Simulation summary

PdTl₂As₄Se₆S₂ (P1̄), (011)-oriented surface / r²SCAN+rVV10 / ionization potential (IP): 5.41 eV
PtCo₇ (Fm3̄m) / DFT (r2SCAN) / ΔEf: -0.01 eV/atom
In₄As₃Te (I4̄2m) / r²SCAN+rVV10 / D_calc: 5.41 g/cm^3 / energy above the convex hull of competing phases: 108 meV atom⁻¹ / atomization energy per atom: 3.05 eV/atom / electronic density of states at the Fermi level N(EF): 0.30 per eV per atom
Be₂NbC₂ (P3̄m1) / DFT (r2SCAN) / mean atomic volume: 8.6 Å3/atom
La2MgO4 (Cmce), (100) surface / DFT (r2SCAN) / ionization potential (IP): 5.50 eV
VS₃ (Pnnm) / DFT (r2SCAN) / ΔEf: -0.72 eV/atom
TiBaF₆ (R3̄m) / r²SCAN+rVV10 / D_calc: 4.43 g/cm^3 / energy above the convex hull of competing phases: -99 meV atom⁻¹ / atomization energy per atom: 5.57 eV/atom
ScMn₃O₆ (P1) / DFT (r2SCAN) / shear modulus of elasticity: 82 GPa / modulus of elasticity in tension: 214 GPa
InBiO₃ (Pna2₁) / r²SCANh / total (electronic + ionic) dielectric constant: 53.6 [measured: InBiO3 (Pnma): static permittivity = 45 (film, impedance analyser)]
AlScTeO₆ (P3̄1c) / DFT (r2SCAN) / mean atomic volume: 10.8 Å3/atom
Ag2BeSiO4 (P1) / DFT (r2SCAN) / net magnetic moment μ: 0.00 μB per atom
BaAl4 (I4/mmm) / DFT (r2SCAN) / width of the photon-energy interval showing hyperbolic behaviour: 0.12 eV / chroma: 3 / lightness in CIE L*a*b* colour space: 83 / color coordinate a*: 0.00 / b* component in CIE L*a*b* color space: -3 / minimum plasma energy over polarizations: 2.26 eV
MoBeTe (Cmcm) / DFT (r2SCAN) / net magnetic moment μ: 0.00 μB per atom
Sn₄CuNi₃Hf₄ (P4̄3m) / phonons alone in r²SCAN, at 300 K / mean free path of conduction electrons at room temperature with the r2SCAN meta-GGA: 13.2 nm
ThGe (Cmcm) / DFT (r2SCAN) / shear modulus of elasticity: 33 GPa / modulus of elasticity in tension: 88 GPa
Mo₃Mg₂O₈ (R3m) / DFT (r2SCAN) / calculated minimum direct band gap: 1.58 eV
GeRuO₄ (Cmmm), temperature: 300, mass of: O, mass: 8.0 / Boltzmann equation in r²SCAN, with O's mass set to 8 (remark: without scattering by spins) / directionally averaged κL at room temperature from the r2SCAN phonon BTE with one element's mass altered: 70.95 W m⁻¹ K⁻¹ / largest principal value of the r2SCAN BTE lattice thermal conductivity tensor at room temperature with the mass of one element artificially altered: 91.95 W m⁻¹ K⁻¹ / lattice thermal conductivity along the least conductive direction at room temperature (BTE, r2SCAN, one element's atomic mass modified): 59.33 W m⁻¹ K⁻¹ / κL,max/κL,min at room temperature (r²SCAN, BTE, mass of one element modified): 1.55 / r2SCAN BTE isotope-pure κph at room temperature, averaged over directions, with one element assigned a different mass: 78.94 W m⁻¹ K⁻¹ / κL along a at room temperature (BTE, r2SCAN, one element's mass modified): 59.33 W m⁻¹ K⁻¹
GeSi₂H₄ (P2₁/c) / hybrid DFT (HSE06) / calculated minimum direct band gap: 2.65 eV
Be3V2O8 (C2), (10-1) surface / DFT (r2SCAN) / ionization potential (IP): 7.83 eV
In3Sn3ReSi2O9 (R3m) / r²SCANh / calculated minimum direct band gap: 2.54 eV / calculated SOC-corrected band gap: 2.29 eV / D_calc: 7.25 g/cm^3 / energy above the convex hull of competing phases: 125 meV atom⁻¹
garnet-type In₂Ca₃Si₃O₁₂ / G0W0 from r²SCAN (with r²SCAN's spin-orbit coupling added) / calculated direct bandgap Eg,dir (G0W0 with SOC): 6.74 eV / calculated energy difference between the lowest direct and fundamental quasiparticle gaps (G₀W₀ including spin–orbit coupling): 0.00 eV
Au₂Zn₂CuAgSi₂Te₈ (P1) / AMSET without the carriers' screening of phonons (r²SCAN's bands fitted to HSE06's, with spin-orbit coupling) / Fröhlich scattering fraction for holes in the impurity-free crystal at 600 K: 95 % / p-type power factor anisotropy at 600 K (AMSET, best-axis peak over worst-axis value at the same doping): 1.2 / p-type PF_max (AMSET, best axis, 600 K): 15.4 μW/(cm K²) / hole conductivity σp from AMSET (10¹⁹ holes/cm³, 600 K): 56 S/cm / hole mobility at p = 10¹⁹ cm⁻³ and 600 K (AMSET): 35 cm²/(V s)
WOBr₄ (I4), temperature: 600, bands: hse06, carriers: holes, doping: 19 / AMSET without the carriers' screening of phonons (r²SCAN's bands fitted to HSE06's, with spin-orbit coupling) / AMSET thermopower at 600 K for 10¹⁹ cm⁻³ hole doping: 533 μV K⁻¹ / (S²σ)_max for hole doping (AMSET, T = 600 K): 1.3 μW/(cm K²) / p-type PF_max (AMSET, best axis, 600 K): 2.4 μW/(cm K²) / p-type power factor anisotropy at 600 K (AMSET, best-axis peak over worst-axis value at the same doping): 2.3 / peak p-type ZT at 600 K with an assumed lattice thermal conductivity: 0.08
TiNbO4 (Pc) / r²SCAN+U / mean atomic volume: 11.3 Å3/atom
Ta2CN (P-6m2) / G0W0 from r²SCAN / G0W0 quasiparticle lifetime of electrons 2 eV above the Fermi level: 7.8 fs / G₀W₀ IMFP for 2 eV electrons: 4.5 nm / G₀W₀ IMFP for 5 eV electrons: 1.5 nm / hot-hole lifetime at 2 eV (G0W0): 5.1 fs / hot-hole inelastic mean free path λh at 2 eV from one-shot GW: 1.3 nm
PdBe₃Te₄ (P4̄m2) / hybrid DFT (HSE06) / calculated minimum direct band gap: 1.79 eV
Pb2ZrO6 (Cmmm) / hybrid DFT (HSE06) (remark: with spin-orbit coupling) / energy above the convex hull of competing phases: 31 meV atom⁻¹
Zr2(BO4)(AsO4) (I-4m2) / hybrid DFT (HSE06) / calculated minimum direct band gap: 5.14 eV
RbMnP (P4/nmm), double counting: following, kelvin: 600 / PBEsol+DMFT at 600 K, paramagnetic / DMFT bandgap Eg in the PM phase: 0.7 eV / largest long-time local moment (z component, paramagnetic DMFT): 4.50 Bohr magnetons / largest single-axis instantaneous local moment from dynamical mean-field theory: 4.59 Bohr magnetons
Mg2RhAs (P63/mmc) / DFT (r2SCAN) / K0: 95 GPa
LaSbSiO6 (P312) / DFT (r2SCAN) / shear modulus of elasticity: 70 GPa / modulus of elasticity in tension: 184 GPa
Ta6V3O11 (P-3m1) / r²SCAN+U / mean atomic volume: 11.5 Å3/atom